Computed values

- MgLa2VO6 (space group R-3): HSE06 hybrid DFT total magnetic moment per atom 0.10 μ_B/atom
- ZnCdMg2Se4 (space group No. 121): DFT (PBEsol) bulk elastic modulus 52 GPa
- AlB2-type ZrB2 (space group No. 191), +1% (10-10) biaxial strain: HSE06 hybrid DFT V/N 10.3 A^3/atom; vs experimental value: unstrained ZrB2 (P6/mmm): volume = 10.18 Å³/atom (diffraction)
- In2MoZr3C2 (space group No. 156): PET-MAD-S 1.6 (machine-learned potential) polycrystalline shear modulus in the Voigt-Reuss-Hill approximation 77.03 GPa, Hill-averaged Young's modulus 190.2 GPa, c11 222.8 GPa, c12 68.66 GPa, c13 69.07 GPa, c33 217.1 GPa
- FeB (space group No. 63), +2.4% (001) biaxial strain: r2SCAN meta-GGA longest Fe bond length in the first coordination shell 2.245 Å, out-of-plane strain normal to (001) -1.369 %
- CuAg2Co (space group No. 123): HSE06 hybrid DFT density of states within about 0.2 eV of the Fermi energy 0.281 states/eV per atom, electron spin polarization in an energy window around EF -16.26 %, maximum local spin moment 2.416 μ_B
- Mo3N2 (space group No. 167): PET-OMat-S (machine-learned potential) bulk elastic modulus 306 GPa
- SrZnPt2Sn (space group I-4m2): r2SCAN meta-GGA calculated energy band gap 0.00 eV
- Ta6TeS3 (space group No. 38): r2SCAN meta-GGA (remark: doubtful: it includes the strain energy of another functional's geometry) ΔHf -0.63 eV atom⁻¹
- InAg2BSe4 (space group No. 82): r2SCAN meta-GGA V/N 23.5 A^3/atom
- α2-GaTi3: DFT (PBEsol) V/N 15.7 A^3/atom; vs experimental value: volume = 16.54 Å³/atom (diffraction)
- MgSe (space group No. 136), -0.8% (100) biaxial strain: DFT (PBEsol) low-frequency dielectric constant 7.0
- Sr3Ca3As4P2 (space group No. 189): DFT (PBEsol) ΔHf -1.08 eV atom⁻¹
- Hf2SbS (space group No. 160): DFT (PBEsol) bulk resistivity at room temperature 38.6 μΩ-cm
- Cu2GaBS4 (space group I-4): HSE06 hybrid DFT frequency of the lowest Γ-point optical mode (negative values denote imaginary frequencies) 84.14 1/cm
- Sn4PbS5 (space group No. 12), same cell size and shape as PbSn4Se5: r2SCAN meta-GGA average distance from each atom to its closest neighbor 2.788 Å, average nearest-neighbor distance at the 6-coordinate S site 3.029 Å
- CaB2C2 (space group No. 140): DFT (PBEsol) c33 141.4 GPa, c44 59.28 GPa, Hill-averaged Poisson ratio 0.212, polycrystalline longitudinal sound velocity 9.998 km s⁻¹, transverse wave speed cT in a polycrystalline solid 6.043 km s⁻¹, Debye temperature ΘD from the average sound velocity 911.7 K
- LiNa2N9 (space group No. 12): r2SCAN meta-GGA harmonic mean of the directional hole effective masses 2.195 m_0, ω_max(Γ) of the simulation cell 2199 1/cm, formation energy referenced to the R-3m phases of NaN3 and LiN3 6.369 meV atom⁻¹
- GaInNSb (space group No. 31): DFT (PBEsol) Debye temperature ΘD from the average sound velocity 263.9 K
- GaBa2O3Cl (space group No. 129), same cell size and shape as Ba2InO3Cl: r2SCAN meta-GGA frequency of the lowest Γ-point optical mode (negative values denote imaginary frequencies) -167.3 1/cm, average high-frequency dielectric constant 3.957, long-wavelength index of refraction (isotropic average) 1.989, linear birefringence (e-ray index minus o-ray index) -0.124
- SnSr2O2SeS (space group No. 8): r2SCAN meta-GGA ΔHf -2.12 eV atom⁻¹
- AlCu2Ni2 (space group No. 139): PET-OMat-S (machine-learned potential) bulk elastic modulus 158 GPa
- SnGe4Se6 (space group C2/m): r2SCAN meta-GGA ΔHf -0.21 eV atom⁻¹
- CNH6F (space group No. 160), (0001) biaxial strain, ε∥ = +1.5%, ε⊥ = 0: DD-r²SCANH calculated energy band gap 11.35 eV